We ran r2SCAN on Sr₃Rh₂Zn (space group R3̄c) (remark: doubtful: the average over energy may be far from the value at the Fermi level itself, and can even change the other way) and found that its DOS within ~0.4 eV of EF is 0.435 states/eV per atom.
We ran PBEsol on PdAuIn₄ (space group P4/mmm) and found that its DOS within ~0.4 eV of EF is 0.368 states/eV per atom.
We ran HSE06 on Ca₂Zn₃ (100) (space group Immm) (t_film = 4.4 Å) and found that its calculated band-gap energy is 0.0 eV.
We ran HSE06 on Mn₃IrSi (110) (space group P2₁3) (t_film = 8.8 Å) and found that its DOS within ~0.2 eV of EF is 0.276 states/eV per atom, its spin polarisation near the Fermi level is 6.86 % and its largest on-site spin moment is 4.001 μB.
When TaS2 (space group R-3m) is calculated with rVV10, the cell volume per atom is 20 Å3/atom. When TaS2 (Fmm2) is measured, the volume is 35.06 Å³/atom (diffraction).
We ran r2SCAN on Au2Ag3 (space group C2/m) and found that its cell volume per atom is 17 Å3/atom.
We ran HSE06 on BaMgS₂ (100) (space group Pmmn) (t_film = 12.5 Å) and found that its ionization energy is 5.3 eV.
When CaY₄Pt₅ (space group P4/mmm) is calculated with PBEsol, the elastic modulus C33 is 162.9 GPa, the elastic modulus C44 is 40.04 GPa, the isotropic Poisson ratio (VRH) is 0.318, the longitudinal wave speed cL in a polycrystal is 3.853 km/s, the polycrystalline transverse sound velocity is 1.989 km/s and the elastic Debye temperature θD is 241.8 K.
We ran PBEsol on a neutral Al-on-Ag antisite (site 1 of 4) in CoAg4Al3 (space group R3m) (32-atom cell) and found that its DOS within ~0.4 eV of EF is 0.435 states/eV per atom, its spin polarisation near the Fermi level is -13.47 % and its largest on-site spin moment is 0.546 μB.
We ran HSE06 on the (11-20) surface of Ti4C2GeSn (space group P-6m2) (4.7 Å film) and found that its calculated band-gap energy is 0.0 eV.
When W2AlInO8 (space group Pmmm) is calculated with LDA, the DOS within ~0.4 eV of EF is 0.281 states/eV per atom.
We ran PET-OMat-S (machine-learned potential) on praseodymium arsenate (001) (space group I4₁/a) (t_film = 5.7 Å) and found that its surface energy γ is 0.6 J m-2.
We ran BEEF-vdW on Cu₂In₂Sb (110) (space group C2/m) (t_film = 10.5 Å) (remark: doubtful: it includes the strain energy of another functional's geometry) and found that its surface energy γ is 0.3 J m-2.
When TiV (001) (space group P4/nmm) (t_film = 12.9 Å) is calculated with r2SCAN, the surface energy γ is 1.5 J m-2.
We ran PBEsol on Na substituting for Mg (site 1 of 3) in Mg3CdZn2S6 (space group Cm) (1 in 9) and found that its substitution energy is 2.6 eV.
We ran PBEsol on Fe₉PtPd₂ (0001) (space group P3̄m1) (t_film = 19.1 Å) and found that its mean nearest-neighbor separation is 2.572 angstrom, its slab thickness between the outermost nuclei is 17.05 angstrom and its shortest interatomic distance d_min is 2.530 angstrom.
We ran r2SCAN on TiCoNi4Al4 (space group P1) and found that its length of lattice vector a is 4.074 angstrom, its cell parameter along the b axis is 5.007 angstrom and its c is 6.430 angstrom.
We ran HSE06+D3 on ordered In₀.₅Ga₀.₅S (space group Cm) and found that its calculated Eg (direct) is 2.856 eV.
We ran LDA on PbN₃Br (space group P2₁/m) and found that its calculated band-gap energy is 2.7 eV.
When the Vac_Pb⁰ defect in PbTe₂ (space group Pa3̄) (supercell size: 24 atoms, chemical potential limit: Pb-rich) is calculated with r2SCAN, the formation enthalpy is 1.8 eV.
When hexagonal tungsten trioxide (space group P6₃/mcm) is calculated with PBEsol, the formation enthalpy is -2.2 eV atom⁻¹. Measurements on WO3 (P21/c) find a formation enthalpy of -842.5 kJ/mol (298 K, Kubaschewski thermochemical tables).
When the P_B defect in Sc₂Rh₅AlB₂ (space group P4/mbm) (site fraction 1/8) is calculated with r2SCAN, the length of lattice vector a is 9.277 angstrom, the c is 3.091 angstrom, the average bond length at the dopant site (6 nearest neighbors) is 2.282 angstrom and the volume change per atom is 1.640 %.
When a slab cut parallel to the (100) plane of BaPt₄Si₄ (thickness ≈ 13 Å, indices referred to the ordered cell, Cu substituted for the outermost Pt) is calculated with PBEsol, the DOS within ~0.2 eV of EF is 0.285 states/eV per atom.
We ran PET-OMAD-S (machine-learned potential) on Ir substituting for Ti in Ti3Pt (space group Pm-3n) (1 in 24) and found that its substitution energy is -0.8 eV.